DFT results

According to r²SCAN, rhombohedral Mn6Te5S (#146) (+1.6% uniaxial deformation along [11-20], cell otherwise fixed) has a maximum site-projected spin moment of 4.415 Bohr magnetons, a strain energy Es of 1.635 meV atom⁻¹ and an axial stress under uniaxial loading (tensile positive) of 1.395 GPa. At the DFT-LDA level, orthorhombic RuCu3Al8 (#21) shows a mean density of states in a window of roughly ±0.4 eV centred on EF of 0.405 states/eV per atom. At the DFT-LDA level, orthorhombic Nb2TaMoSe8 (#25) shows a computed band gap Eg of 0.00 eV. According to LDA (VWN), tetragonal TlInTe2 (#140) (under biaxial strain of -3% in the (100) plane) has a computed Eg (direct) of 0.528 eV. At the LAK level, hexagonal La2O3 (#164) (+2% strain applied along the [11-20] axis) shows an average volume per atom of 17.0 A^3/atom. In experiments on unstrained La2O3 (Ia-3), the volume is 18.62 Å³/atom (diffraction). At the HSE level, tetragonal TaAs (#109) (+1% strain applied along the [100] axis) shows an average volume per atom of 17.2 A^3/atom. According to r²SCAN, orthorhombic Mn3Fe2Co2 (#69) (P = 3 GPa) has a cell parameter a of 2.956 Å, a cell parameter along the b axis of 4.155 Å, a unit cell dimension c of 28.53 Å, a density of 7.474 g/cm³, a nearest-neighbor distance averaged over all atoms of 2.446 Å and a minimum first-shell distance around Fe of 2.399 Å. According to r²SCAN, tetragonal Fe3Pt4Si (#139) has a mean density of states in a window of roughly ±0.2 eV centred on EF of 0.578 states/eV per atom, a spin polarization P close to the Fermi level of -58.90 %, an arithmetic mean of the Voigt and Reuss shear moduli of 68.68 GPa, an isotropic Young's modulus in the Voigt–Reuss–Hill (VRH) scheme of 186.5 GPa, a stiffness matrix element C11 of 278.0 GPa and a stiffness matrix element C12 of 224.3 GPa.